Computed values

- MgAl2GeO6 (space group Imma): HSE06 calculated band-gap energy 5.27 eV
- Ga2AlN3 (space group Cmc21): r²SCAN+rVV10 calculated Eg^dir 3.20 eV; vs measured: Ga2AlN3 (alloy, P63mc): band gap = 4.09 eV (film, photoluminescence peak)
- (101) AuAl surface (space group Pnma): LDA surface energy 1.37 J m-2
- GdAl34BN36 (space group P3m1): r2SCAN enthalpy of formation -1.55 eV atom⁻¹